Simulation summary

[DFT (PBEsol)] tetragonal niobium phosphide (NbP) (space group I4_1md), ε_biax = -2.4% in the (100) plane: average volume per atom = 15.1 Å3/atom
[PET-OMat-S (machine-learned potential)] tetragonal zinc aluminum selenide (ZnAl2Se4) (space group I-4), -2% strain applied along the [001] axis (remark: without LO-TO splitting): top zone-centre optical mode = 360 cm-1
[DFT (PBE)] orthorhombic CoNi2Si6 (space group Immm), ε_biax = -1.5% in the (001) plane, all other strains zero: DOS within ~0.2 eV of EF = 0.134 states/eV per atom
[PET-OMat-S+D3(BJ) (machine-learned potential)] tetragonal Bi2Co2TiZr (space group P-4m2): E_form = -0.38 eV/atom
[DFT (PBE)] rhombohedral AlBiLa2O6 (space group R-3): conduction-band effective mass = 0.88 mₑ
[revPBE+D3(BJ)] α-sodium hydroxide, -0.5% strain applied along the [100] axis: conduction-band effective mass = 0.52 mₑ
[rev-vdW-DF2] tetragonal CdMg3S4 (space group P4mm): E_form = -0.91 eV/atom
[rev-vdW-DF2] trigonal GST-147: average volume per atom = 31.6 Å3/atom
[MACE-MPA-0+D3(BJ) (machine-learned potential)] ferroelectric LiTaO3 (space group R3c): E_form = -2.93 eV/atom; vs measured: formation enthalpy -1416 kJ/mol (rhombohedral, powder, 298 K, oxide melt solution calorimetry with thermochemical cycle)
[DFT (PBE)] rock-salt titanium carbide, ε_biax = +0.75% in the (001) plane: calculated Eg = 0.00 eV
[DFT (PBEsol)] ScGaSnO5 (space group P2/m) (remark: doubtful: it includes the strain energy of another functional's geometry): E_form = -2.36 eV/atom
[DFT (PBEsol)] B1 aluminum nitride: ρ = 4.114 g/cm³, avg. NN distance rNN = 2.022 Å, unit-cell parameter a = 4.045 Å, average nearest-neighbor distance at the 6-coordinate Al site = 2.022 Å; vs measured: a = 4.043 Å (rock salt (B1)); AlN (hexagonal, P63mc): density 3.26 g/cm³ (theoretical)